When Li2Hg2PSb (R3m, rhombohedral) (-0.5% uniaxial strain along [1-100]) is calculated with HISS+SOC, the V/N is 21.3 Å3/atom.

We ran SCAN0 on MgHfN2 (R-3m, rhombohedral) (at 7.5 GPa) and found that its V/N is 10.6 Å3/atom.

When K2Mg3GeP4 (C222, orthorhombic) is calculated with DFT-r2SCAN, the V/N is 24.7 Å3/atom.

We ran vdW-DF2 on Al2NP (P3m1, trigonal) (+0.5% biaxial strain in the (0001) plane) and found that its V/N is 16.0 Å3/atom.

We ran optB88-vdW on Rb2SnAs2 (Ibam, orthorhombic) and found that its V/N is 37.4 Å3/atom. Experimentally, it has a volume of 36.15 Å³/atom (diffraction).

We ran MACE-MPA-0+D3(BJ) (machine-learned potential) on Ba3SrO3 (R3m, rhombohedral) and found that its V/N is 30.3 Å3/atom.

We ran optB88-vdW on ScNiRh2B2 (Cccm, orthorhombic) and found that its V/N is 12.1 Å3/atom.

When SnSi2 (I-4m2, tetragonal) (+1% biaxial strain in the (001) plane) is calculated with DFT (LDA), the V/N is 24.4 Å3/atom.